Calculated properties

At the derived from HSE06 and from r2SCAN's bands fitted to HSE06's (with spin-orbit coupling) level, Ba$_2$MgCdTe$_4$ (Pmc2$_1$) (temperature: 300, bands: hse06, carriers: electrons, doping: 19) shows a bandgap calculated with spin–orbit coupling (SOC) of 1.84 eV.
At the derived from HSE06+D3 and from r2SCAN's bands fitted to HSE06's (with spin-orbit coupling) level, ZrSe$_2$S (P2$_1$/m) (temperature: 300, bands: hse06, carriers: electrons, doping: 19) shows a bandgap calculated with spin–orbit coupling (SOC) of 1.09 eV.
In the lab, AgCl (Fm-3m) shows a band gap of 3.0 eV. At the derived from HSE06 and from r2SCAN's bands with HSE06's correction to the gap (with spin-orbit coupling) level, AgCl (P6$_3$/mmc) (temperature: 300, carriers: holes, doping: 19) shows a bandgap calculated with spin–orbit coupling (SOC) of 2.32 eV.
According to r2SCAN's bands with HSE06's correction to the gap (with spin-orbit coupling), InGeSbO$_6$ (P312) (temperature: 300, carriers: electrons, doping: 19) has a bandgap calculated with spin–orbit coupling (SOC) of 3.63 eV.
In experiments on KSbS2 (C2/c), the band gap is 1.67 eV (polycrystal, 300 K, database entry flagged as not calculated). According to derived from HSE06 and from r2SCAN's bands fitted to HSE06's (with spin-orbit coupling), KSbS2 (C2/c) (temperature: 300, bands: hse06, carriers: holes, doping: 19) has a bandgap calculated with spin–orbit coupling (SOC) of 2.22 eV.
At the r2SCAN's bands with HSE06+D3's correction to the gap (with spin-orbit coupling) level, Ca$_2$MgTe$_2$I$_2$ (R$\bar{3}$m) (temperature: 300, carriers: holes, doping: 19) shows a bandgap calculated with spin–orbit coupling (SOC) of 2.81 eV.
Measurements on ZnS (F-43m) find a band gap of 3.8 eV (cubic, single crystal). At the derived from HSE06 and from r2SCAN's bands fitted to HSE06's (with spin-orbit coupling) level, zinc-blende ZnS (F-43m) (temperature: 300, bands: hse06, carriers: holes, doping: 19) shows a bandgap calculated with spin–orbit coupling (SOC) of 3.26 eV.